Calculated properties

C8H6Se2 (P21/c, no. 14), at a pressure of 3 GPa; HSE06+D3(BJ) (remark: without LO-TO splitting); highest phonon wavenumber at q = 0 (without LO–TO splitting) 3287 cm⁻¹
PdSe2Br6 (P-1, no. 2); r²SCAN+D3(BJ) (remark: doubtful); hole effective mass (harmonic mean over directions) 1.199 m₀
GaBNSb (Cmm2, no. 35); rVV10; D(E) averaged from about 0.2 eV below to about 0.2 eV above EF 0.253 states/eV per atom; average vF 6.127 10⁵ m/s
RuPt2Ni2Ga5 (P4mm, no. 99), at a pressure of 2 GPa; r²SCAN; cell volume per atom 13.3 Å3/atom
Ta7Co6 mu phase, uniaxially strained by +3% along [0001], zero transverse strain; GGA-PBEsol; theoretical energy band gap 0.00 eV
indium sulphide (Pnma, no. 62); r²SCAN+D3(BJ); cell volume per atom 25.4 Å3/atom [experimental value: In2S3 (R-3c): volume = 21.83 Å³/atom (diffraction)]
BaAgCuPb2 (P4/nmm, no. 129); PET-MAD-S 1.6 (machine-learned potential); ΔHf -0.31 eV/atom
ScPdNS (P4/mmm, no. 123), lattice parameters set to ScNiNS values; mBEEF; reflectivity R(λ = 589 nm) 59.80 %; n(589 nm) 1.255; k at 589 nm 2.720; n(193 nm) 2.013; k at 193 nm 1.274
WFeNi6 (P4/mmm); GGA-PBEsol; D(E) averaged from about 0.2 eV below to about 0.2 eV above EF 1.219 states/eV per atom; spin polarization around the Fermi energy -39.65 %; max. atomic spin moment ms 2.941 μ_B
Ti3Ga (I4/mmm, no. 139), under biaxial strain of +3% in the (001) plane, other dimensions fixed; r²SCAN; D(E) averaged from about 0.2 eV below to about 0.2 eV above EF 0.874 states/eV per atom; average vF 2.525 10⁵ m/s; E(ε) − E(0) 22.51 meV atom⁻¹; average in-plane stress (tensile positive) 7.648 GPa
In8P7Sb (P-4m2, no. 115); HSE; ΔHf -0.29 eV/atom
Cs2NaGaBr6 (Fm-3m, no. 225); HSE (remark: doubtful); hole effective mass (harmonic mean over directions) 1.340 m₀
iron(II) carbodiimide (P63/mmc, no. 194); vdW-DF-cx (remark: not the ground state); net magnetic moment μ 0.98 μB per atom
RbK3I4 (Cmmm, no. 65); rSCAN; theoretical energy band gap 4.39 eV
BaBiN3 (Pm-3m, no. 221); MACE-MPA-0 (machine-learned potential); frequency of the lowest Γ-point optical mode (negative values denote imaginary frequencies) -139.6 cm⁻¹
SnCd3STe3 (P3m1), +0.8% biaxial strain in the (11-20) plane; HSE; cell volume per atom 34.3 Å3/atom
Ag2ZnAsSeS3 (Cm, no. 8), Cm ordered phase, 67% dissimilar pairs; HSE (remark: doubtful: the cells may differ in a second way, such as a distortion that only some of them made, so their differences needn't come from the stated change); theoretical energy band gap 0.00 eV
Cd4AsSe2I (Fmm2); MACE-MPA-0+D3(BJ) (machine-learned potential); cell volume per atom 31.1 Å3/atom
CoNi3 (P-6m2, no. 187); MEAM (force field); cell volume per atom 11.0 Å3/atom
Hf5C4O (R-3m, no. 166), -1% [11-20] uniaxial strain; HSE; D(E) averaged from about 0.2 eV below to about 0.2 eV above EF 0.236 states/eV per atom
alpha-Y2Si2O7 (P-1), +1% uniaxial strain along [001]; GGA-PBEsol; E(ε) − E(0) 0.531 meV atom⁻¹; tension-positive uniaxial stress 1.428 GPa
C6FCl2N3O6 (C2), at 1.5 GPa; HSE06+D3 (remark: doubtful); hole effective mass (harmonic mean over directions) 4.158 m₀
Mg2Ir2Ga3 (C2/m, no. 12); PET-OMat-S (machine-learned potential); Hill-averaged shear modulus GH 38.97 GPa; Hill-averaged Young's modulus 102.0 GPa; Poisson's ratio (Voigt–Reuss–Hill average) 0.308; polycrystalline longitudinal sound velocity 4.007 km/s; transverse acoustic velocity vT in polycrystalline form 2.109 km/s; Debye temperature derived from elastic moduli 271.0 K
Re3FeCo4 (I4/mmm, no. 139); MACE-MPA-0 (machine-learned potential); Hill-averaged shear modulus GH 146.8 GPa; Hill-averaged Young's modulus 371.9 GPa; highest Gamma-point phonon wavenumber of the calculated cell 235.8 cm⁻¹; Poisson's ratio (Voigt–Reuss–Hill average) 0.267; polycrystalline longitudinal sound velocity 5.625 km/s; transverse acoustic velocity vT in polycrystalline form 3.172 km/s